Calculated properties

DFT (r2SCAN) run on hexagonal Gd2CI (space group P6_3/mmc) finished: volume = 23.6 Å³ per atom
r2SCAN+rVV10 run on cubic In2SiCl6 (space group Fm-3m) finished: volume = 24.3 Å³ per atom
hybrid DFT (HSE06) run on trigonal BeB2O4 (space group P3_1) finished: volume = 7.1 Å³ per atom
DFT (r2SCAN) run on monoclinic ZnAl2Te4 (zinc aluminum telluride) (space group Pc) finished: volume = 31.2 Å³ per atom
DFT (r2SCAN) run on CuFe3S5 (space group Cc) finished: volume = 20.0 Å³ per atom
DFT-PBE run on tetragonal ScGa (space group I4_1/amd) finished: volume = 20.2 Å³ per atom [measured: ScGa (Cmcm): volume 19.98 Å³/atom (diffraction)]
DFT (r2SCAN) run on rhombohedral KSi2BO6 (space group R3) finished: volume = 12.8 Å³ per atom [measured: KSi2BO6 (P212121): volume 12.23 Å³/atom (diffraction)]
DFT (r2SCAN) run on Y6Se11 (space group C222) finished: volume = 23.7 Å³ per atom
r2SCANh run on rhombohedral Lu2AgTaO6 (space group R3) finished: volume = 13.5 Å³ per atom
DFT (r2SCAN) run on orthorhombic MgMnSnSe4 (space group Imma) finished: volume = 24.6 Å³ per atom
DFT (r2SCAN) run on monoclinic WOs3Ir (space group P2_1/m) finished: volume = 14.4 Å³ per atom
DFT (r2SCAN) run on orthorhombic K2MgBeP2 (space group Ibam) finished: volume = 22.2 Å³ per atom
r2SCAN+rVV10 run on tetragonal NaLi2AlF6 (space group I4_1/acd) finished: volume = 10.5 Å³ per atom
DFT (r2SCAN) run on orthorhombic CsTmZnSe3 (space group Cmcm) finished: volume = 29.9 Å³ per atom [measured: volume 29.27 Å³/atom (153 K, diffraction)]
DFT-PBE run on monoclinic Rb5GaSe4 (space group P2_1/m) finished: volume = 39.4 Å³ per atom
r2SCAN+rVV10 run on orthorhombic TlNO3 (thallium(I) nitrate) (space group Pnma) finished: volume = 15.3 Å³ per atom
DFT (r2SCAN) run on Li9Sm3Zn4 (space group P4/mmm) finished: volume = 21.4 Å³ per atom
r2SCAN+rVV10 run on rhombohedral Ag4V2O7 (silver pyrovanadate) (space group R-3) finished: volume = 19.9 Å³ per atom
DFT-PBE run on tetragonal Ag2BiO4 (space group I4_1/a) finished: volume = 13.8 Å³ per atom
DFT (r2SCAN) run on orthorhombic ScAl2N3 (space group Cmc2_1) finished: volume = 11.5 Å³ per atom
hybrid DFT (HSE06) run on trigonal Gd2O2Se (gadolinium oxyselenide) (space group P-3m1) finished: volume = 18.0 Å³ per atom [measured: volume 17.81 Å³/atom (diffraction)]
DFT (r2SCAN) run on ScF3 (space group Fd-3m), no spin finished: volume = 20.1 Å³ per atom [measured: ScF3 (Pm-3m): volume 16.15 Å³/atom (300 K, diffraction)]
r2SCAN+D4 run on monoclinic Bi5Se2S3I5 (space group Cm) finished: volume = 33.1 Å³ per atom
DFT (r2SCAN) run on orthorhombic LiSbO3 (lithium antimonate) (space group Pnna) finished: volume = 10.8 Å³ per atom [measured: volume 10.78 Å³/atom (diffraction)]
HSE06+D3 run on monoclinic KPd3O5 (space group Cm) finished: volume = 16.3 Å³ per atom
hybrid DFT (HSE06) run on monoclinic Cu2SiSe2S (space group Cc) finished: volume = 19.8 Å³ per atom
DFT (r2SCAN) run on hexagonal Sc2Cu3Si (space group P6_3/mmc) finished: volume = 14.7 Å³ per atom
r2SCAN+U run on Ni2F7 (space group Imma) finished: volume = 12.1 Å³ per atom
DFT (r2SCAN) run on Y2Ni2C (space group P63/mmc) finished: volume = 17.0 Å³ per atom
DFT (r2SCAN) run on NiAs-type iron mononitride (space group P6_3/mmc) finished: volume = 8.7 Å³ per atom [measured: volume 7.29 Å³/atom (diffraction)]
DFT-PBE run on La2Pd2Sn (space group P4/mbm) finished: volume = 25.1 Å³ per atom
DFT (r2SCAN) run on La2Fe5Ni12 (space group R-3m) finished: volume = 13.3 Å³ per atom